First-principles data

Al4TeSe2S [P3m1] by PBE+D3(BJ) -> bulk modulus 30 GPa
cubic cesium germanium iodide [Pm3̄m] by DFT-PBE -> bulk modulus 18 GPa
alpha-germanium by DFT-r2SCAN -> bulk modulus 73 GPa [experiment: bulk modulus = 77 GPa (experimental reference value)]
LiCu2Zn [P4/mmm] by SevenNet-l3i5 (machine-learned potential) -> bulk modulus 86 GPa
SnHfTe₄ [I4̄] by MACE-MPA-0 (machine-learned potential) -> bulk modulus 10 GPa
K4Cl3Br [R-3m] by DFT-PBEsol -> bulk modulus 18 GPa
PtHfSi [F4̄3m] by rev-vdW-DF2 -> bulk modulus 168 GPa
CrTi₂N₃ [P3̄m1] by PET-OMat-S (machine-learned potential) -> bulk modulus 237 GPa
ordered RuGe₀.₅Si₀.₅ [P2₁/m] by MACE-MPA-0 (machine-learned potential) -> bulk modulus 194 GPa
Zn3SeTe2 [I-4m2] by r2SCAN+rVV10+SOC -> bulk modulus 57 GPa
cubic zirconium nitride by PW91 -> bulk modulus 252 GPa [experiment: bulk modulus = 248 GPa]
NiFe₃B₄ [Imm2] by MACE-MPA-0 (machine-learned potential) -> bulk modulus 241 GPa
pyrite-type iridium disulfide by PBE+D3(BJ) -> bulk modulus 180 GPa
cubic BaSnO3 [Pm-3m] by DFT-PBEsol -> bulk modulus 150 GPa [experiment: bulk modulus = 145.87 GPa (cubic, ceramic, 298 K, about 95% dense, derived from measured E and G)]
rocksalt indium nitride [Fm3̄m] by DFT-r2SCAN -> bulk modulus 186 GPa [experiment: bulk modulus = 170 GPa (rocksalt)]
tetragonal hafnium oxide by PET-OMAD-S (machine-learned potential) -> bulk modulus 182 GPa [experiment: HfO2 (PbCl2 type, Pnma): bulk modulus = 340 GPa]
Si (silicon) [Ia3̄] by DFT (LDA) -> bulk modulus 90 GPa [experiment: bulk modulus = 117 GPa (Si-III (bc8), pressure derivative fixed at 5, compression)]
ordered Sn₀.₇₅Si₀.₂₅O₂ [Immm] by MACE-MPA-0 (machine-learned potential) -> bulk modulus 188 GPa
zincblende Sn₀.₅Ge₀.₅ by DFT (LDA) -> bulk modulus 56 GPa
ordered CdSe₀.₅Te₀.₅ [P3m1] by bond-order (force field) -> bulk modulus 43 GPa
PbSi₃CGe₃ [Pmm2] by PET-OMAD-S (machine-learned potential) -> bulk modulus 78 GPa
GaIn₂As₃ [P3m1] by DFT-PBE -> bulk modulus 51 GPa
GeSb2O6 [R3], on the lattice of SnSb2O6 by DFT-PBEsol -> bulk modulus 40 GPa
Al₂Rh [P4/mmm] by DFT-PBEsol -> bulk modulus 138 GPa
VTiCr₄C₄ [C2/m] by PET-OMat-S (machine-learned potential) -> bulk modulus 204 GPa
SnCuAg [I4/mmm] by PET-OMat-S (machine-learned potential) -> bulk modulus 82 GPa
TiN (titanium nitride) [P6₃/mmc], in the ZrN lattice by MACE-MPA-0 (machine-learned potential) -> bulk modulus 68 GPa [experiment: unstrained TiN (Fm-3m): bulk modulus = 270 GPa (polycrystal, 298 K)]
NbP [P63/mmc] by DFT-PBEsol -> bulk modulus 199 GPa [experiment: NbP (I41md): bulk modulus = 207 GPa (synchrotron XRD in a diamond anvil cell)]
ordered Mo₀.₅W₀.₅S₂ [P6̄m2] by rVV10 -> bulk modulus 59 GPa
C7Sn [P3m1] by GFN1-xTB (tight binding) (remark: doubtful: the cell is unstable against strain in DFT) -> bulk modulus 355 GPa
Ir₃PtGe₄ [Pm] by PET-OMat-S (machine-learned potential) -> bulk modulus 164 GPa
TaSbO₅ [Cmcm] by PET-MAD-S 1.6 (machine-learned potential) -> bulk modulus 203 GPa